DFT results

In experiments on BiNbO4 (P-1), the band gap is 3.36 eV (powder, diffuse reflectance). Within r2SCAN+D3(BJ)-ATM, triclinic BiNbO$_4$ is found to have a calculated band gap of 3.0 eV.
In experiments on FeTe (P4/nmm), the ordered moment is 2 μB (for Fe, approximate value, slight excess Fe, neutron diffraction). Within PBEsol, hexagonal FeTe is found to have a density of states within about 0.2 eV of the Fermi level of 0.850 states/eV per atom, a mean Fermi velocity of 3.358 10⁵ m/s, a spin polarisation near the Fermi level of -6.87 % and a largest spin moment on one atom of 1.513 μB.
SrAu2AgZn2 (C2/m) was studied in LDA, where its density of states within about 0.4 eV of the Fermi level equals 0.364 states/eV per atom.
As measured, SnTe (Fm-3m) has a volume of 31.55 Å³/atom (diffraction). Within LDA, rhombohedral SnTe is found to have a volume of 31 Å³ per atom.
rhombohedral PbSnS$_2$ (R-3m, rhombohedral) was studied in PBEsol, where its lowest optical phonon at the zone centre (negative if imaginary) equals 48.04 cm⁻¹.
Within PET-MAD-S 1.6 (machine-learned potential), tetragonal Ba$_2$CdSe$_2$F$_2$ (P-4m2, tetragonal) is found to have an elastic constant C44 of 31.27 GPa, a Poisson's ratio (Hill average) of 0.270, a longitudinal speed of sound in a polycrystal of 3.798 km/s, a transverse speed of sound in a polycrystal of 2.131 km/s and an elastic Debye temperature of 241.2 K.
Within M08-HX, monoclinic Zn$_5$NiO$_6$ (C2/m, monoclinic) (sheared by +4.5% between the [100] and [010] axes) is found to have a largest spin moment on one atom of 1.774 μB.
rhombohedral BaPdAu$_2$ (R-3m, rhombohedral) was studied in PET-MAD-S 1.6 (machine-learned potential), where its bulk modulus equals 59 GPa.
tetragonal MgSO$_4$ (I4$_1$/amd, tetragonal) was studied in HSE06, where its calculated band gap equals 8.0 eV.
Within MGGAC, trigonal Ru$_3$Cu$_2$Ag (P3m1, trigonal) (constrained to the Ru$_3$Ir$_2$Ag lattice) is found to have a net moment of 0.4 μB per atom.
Within PET-OMat-S (machine-learned potential), cubic NaLaAuBi (F-43m, cubic) is found to have a shear modulus (Hill average) of 15.94 GPa, a Young's modulus (Hill average) of 42.52 GPa, an elastic constant C11 of 69.06 GPa, an elastic constant C12 of 29.20 GPa, an elastic constant C44 of 13.73 GPa and a Poisson's ratio (Hill average) of 0.333.
rhombohedral NiB$_4$ (R-3m, rhombohedral) was studied in LDA, where its volume equals 7 Å³ per atom.
cubic ZrPdNiAl (F-43m, cubic) was studied in r2SCAN+rVV10, where its energy of formation equals -0.7 eV per atom.
Within HSE06, monoclinic HgMn$_3$S$_2$Te$_2$ (Cm, monoclinic) is found to have a mean electron mass of 0.20 electron masses.
Within DD-r2SCANH, rhombohedral CsNbBr$_6$ (R-3m, rhombohedral) is found to have a calculated band gap of 3.2 eV.
Hg4STe3 (C2/m) was studied in mBEEF, where its density of states within about 0.2 eV of the Fermi level equals 0.485 states/eV per atom.